First-principles data

Crystal  Symmetry  System  Method  Calculated band gap [eV]  experiment
LaYIr4  F-43m  -  r2SCAN  0.0  -
Fe₂GaO₄  Imma  -  r2SCAN+U  0.7  -
Rb₂TlGaF₆  P2₁/c  ISPIN = 1  r2SCAN  5.3  -
Ba2MgMoO6  R-3m  -  GW (G0W0 from r2SCAN)  4.0  Ba2MgMoO6 (Fm-3m): band gap 2.7 eV (powder, diffuse reflectance)
2H-LiNbSe₂  P6₃/mmc  -  HSE06  1.0  -
MnOF  Pmn2₁  -  r2SCAN+U  0.0  -
Ag3FeSc3RhO9  Pmm2  -  r2SCAN+U  1.1  -
Ba₃Br₂F₄  I4/mmm  -  PBE0  6.9  -
Ag₂GaAlTe₄  I-4  -  HSE06  1.6  -
CsLu₂F₇  R-3m  -  r2SCAN  7.0  -
TlBiGe₃Te₅  R3m  -  HSE06  0.6  -
Rb₂PdI₂Br₄  I4/mmm  -  HSEsol  0.8  -
antiperovskite Mn₃NiN  Pm-3m  -  HSE06  0.0  -
LaUO₄  C2/c  -  PBE  0.3  -
CsSbOF₄  Imma  -  r2SCAN  4.3  -
KYPt₂As₂  P6₃/mmc  ISPIN = 1  r2SCAN  0.0  -